First-principles data

RuCoNiAl3 in P4mm
functional: r2SCAN
lattice constant a: 2.928 Å
lattice constant c: 8.511 Å
density: 6.820 g/cm³
mean distance to the nearest neighbour: 2.497 Å
shortest distance from Ni to its first shell of neighbours: 2.490 Å
longest distance from Ni to its first shell of neighbours: 2.928 Å

rhombohedral AlLaO3 in R-3c, uniaxial strain ∥ [1-100]: +2.4%
functional: r2SCAN
lattice constant a: 5.455 Å
lattice constant c: 13.07 Å
density: 6.428 g/cm³
mean distance to the nearest neighbour: 2.032 Å
shortest distance from O to its first shell of neighbours: 1.899 Å
longest distance from O to its first shell of neighbours: 1.937 Å
experiment: unstrained AlLaO3 (perovskite, R-3c): density 6.532 g/cm³ (from unit-cell volume); unstrained AlLaO3 (rhombohedrally distorted perovskite, R-3c): a = 3.79 Å (pseudo-cubic cell)

CaNiRhSi2 in I-4m2, uniaxial strain ∥ [110]: +1.2%
functional: r2SCAN
lattice constant a: 4.006 Å
lattice constant c: 9.926 Å
density: 5.377 g/cm³
mean distance to the nearest neighbour: 2.496 Å
shortest distance from Ni to its first shell of neighbours: 2.351 Å
longest distance from Ni to its first shell of neighbours: 2.351 Å

InMgSc2 in Fm-3m
functional: r2SCAN
lattice constant a: 7.100 Å
density: 4.251 g/cm³
mean distance to the nearest neighbour: 3.074 Å

AlMn3V2 in Cmmm
functional: r2SCAN
remark: doubtful
lattice constant a: 4.244 Å
lattice constant b: 12.73 Å
lattice constant c: 3.035 Å
density: 5.946 g/cm³
mean distance to the nearest neighbour: 2.588 Å
shortest distance from Mn to its first shell of neighbours: 2.567 Å

Co3Al in Pm-3m
functional: r2SCAN
lattice constant a: 3.587 Å
density: 7.333 g/cm³
mean distance to the nearest neighbour: 2.536 Å
mean distance from Co to its 12 nearest neighbours: 2.536 Å

CdPb3Te4 in C2/m
functional: HSE06
lattice constant a: 15.01 Å
lattice constant b: 4.530 Å
lattice constant c: 7.853 Å
density: 7.855 g/cm³
mean distance to the nearest neighbour: 3.137 Å
β of the conventional cell: 99.74 °

Au2TeS in Cmc21
functional: PBEsol
remark: doubtful
lattice constant a: 3.947 Å
lattice constant b: 11.74 Å

Ag2CuAsO4 in P1
functional: PBEsol
lattice constant a: 4.993 Å
lattice constant b: 5.000 Å
lattice constant c: 5.227 Å
density: 6.585 g/cm³
mean distance to the nearest neighbour: 1.895 Å

tilasite (AsCaFMgO4), under an applied pressure of 8 GPa
functional: r2SCAN
lattice constant a: 6.524 Å
lattice constant b: 8.807 Å
lattice constant c: 6.833 Å
density: 4.092 g/cm³
mean distance to the nearest neighbour: 1.793 Å
shortest distance from Ca to its first shell of neighbours: 2.212 Å
experiment: AsCaFMgO4 (tilasite, C2/c) at ambient pressure: density 3.77 g/cm³ (measured specific gravity); AsCaFMgO4 (C2/c): a = 6.683, b = 8.95 Å (X-ray diffraction, on the paper's own axes)

AgBr8CuGa2 in C2, under an applied pressure of 6 GPa
functional: r2SCAN
lattice constant a: 7.510 Å
lattice constant b: 10.31 Å
lattice constant c: 7.616 Å
density: 5.348 g/cm³
shortest distance from Ag to its first shell of neighbours: 2.552 Å
longest distance from Ag to its first shell of neighbours: 2.581 Å

KPSSe in Cc
functional: PBEsol
lattice constant a: 12.53 Å
lattice constant b: 6.209 Å
lattice constant c: 5.935 Å
density: 2.673 g/cm³
mean distance to the nearest neighbour: 2.374 Å
β of the conventional cell: 103.0 °

Sc2InAlN4 in P2/m, +2.4% uniaxial strain along [100]
functional: r2SCAN
lattice constant a: 5.512 Å
lattice constant b: 3.146 Å
lattice constant c: 5.508 Å
density: 5.348 g/cm³
mean distance to the nearest neighbour: 2.198 Å
shortest distance from In to its first shell of neighbours: 2.250 Å

Sc2GaN3 in Immm, -1.2% biaxial strain in the (001) plane
functional: r2SCAN
lattice constant a: 3.088 Å
lattice constant b: 4.438 Å
lattice constant c: 9.338 Å
density: 5.233 g/cm³
mean distance to the nearest neighbour: 2.169 Å
shortest distance from Ga to its first shell of neighbours: 2.154 Å

GeSiS2Se2 in C2
functional: r2SCAN
lattice constant a: 8.146 Å
lattice constant b: 9.110 Å
lattice constant c: 5.667 Å
density: 3.535 g/cm³
mean distance to the nearest neighbour: 2.201 Å
β of the conventional cell: 133.8 °

AlInN2 in R-3m, under an applied pressure of 6 GPa
functional: r2SCAN
lattice constant a: 3.050 Å
lattice constant c: 15.16 Å
density: 6.927 g/cm³
mean distance to the nearest neighbour: 2.122 Å
shortest distance from Al to its first shell of neighbours: 2.073 Å
longest distance from Al to its first shell of neighbours: 2.073 Å